Simulation summary

With SevenNet-l3i5 (machine-learned potential), we obtain for a neutral fluorine interstitial in rock-salt indium(III) nitride (vs. pure elements, 32 atoms/cell) a formation enthalpy of 0.25 eV.
As measured, Ba5Cr5O14 (P-3m1) has a = 5.732, c = 11.918 Å (5-layer polytype, 280 K, neutron powder diffraction). Calculations on trigonal Ba5Cr5O14 in P-3m1, #164 with DFT (r2SCAN) (remark: not the ground state) yield a cell length a of 5.734 Å and a lattice parameter c of 11.96 Å.